{"formula": "orthorhombic BiNbO6Sr2", "sg": "Pmm2", "case": "in the Ba2BiNbO6 lattice", "xc": "GGA-PBE", "remark": "doubtful", "me* [m_0]": 2.09}
{"formula": "orthorhombic CMo2", "sg": "Pbcn", "xc": "LAK", "density of states within about 0.4 eV of the Fermi energy [states/eV per atom]": 0.523}
{"formula": "trigonal Co2Cu", "sg": "P-3m1", "case": "biaxially strained by +2% in the (0001) plane, cell otherwise fixed", "xc": "MEAM (force field)", "ΔE vs. the undeformed cell [meV per atom]": 11.97, "average in-plane stress (tensile positive) [GPa]": 7.961}
{"formula": "tetragonal Co2PtRuSi8", "sg": "P4/mmm", "xc": "LDA", "remark": "doubtful: it includes the strain energy of another functional's geometry", "ΔHf [eV atom⁻¹]": -0.51}
{"formula": "HfZr2NbO8", "sg": "P-4m2", "xc": "revTPSS", "remark": "doubtful", "density of states within about 0.4 eV of the Fermi energy [states/eV per atom]": 0.249}
{"formula": "RuCoNiSi6", "sg": "P3m1", "case": "+2% uniaxial strain along [11-20]", "xc": "GGA-PBE", "density of states within about 0.2 eV of the Fermi energy [states/eV per atom]": 0.374, "ΔE vs. the undeformed cell [meV per atom]": 2.380, "stress along the uniaxial loading direction (positive for tension) [GPa]": 2.947}
{"formula": "monoclinic Co3Li4MnO8", "sg": "C2/m", "xc": "PET-OMat-S (machine-learned potential)", "E − E(P2/m) [meV per atom]": 2.08}
{"formula": "trigonal AuCoSn2", "sg": "P3m1", "xc": "GGA-PBEsol", "density of states within about 0.4 eV of the Fermi energy [states/eV per atom]": 0.662}
{"formula": "rhombohedral C2N3Zr5", "sg": "R-3m", "case": "in the Ti5C2N3 lattice", "xc": "GGA-PBEsol", "remark": "doubtful", "density of states within about 0.2 eV of the Fermi energy [states/eV per atom]": 0.206}
{"formula": "tetragonal Ba2NbO6Ti", "sg": "P4/mmm", "case": "in the Ba2HfNbO6 lattice", "xc": "GGA-PBEsol", "calculated band gap Eg [eV]": 0.00}
{"formula": "tetragonal AsCr2", "sg": "P4/nmm", "case": "ε_biax = -2% in the (001) plane", "xc": "GGA-PBEsol", "remark": "doubtful", "density of states within about 0.4 eV of the Fermi energy [states/eV per atom]": 0.798, "largest on-site spin moment [μB]": 1.403, "experiment": "unstrained AsCr2 (P4/nmm): ordered moment = 1.34 μB (for Cr, neutron diffraction)"}
{"formula": "hexagonal CoCu3", "sg": "P-6m2", "xc": "GGA-PBEsol", "ΔHf [eV atom⁻¹]": 0.09}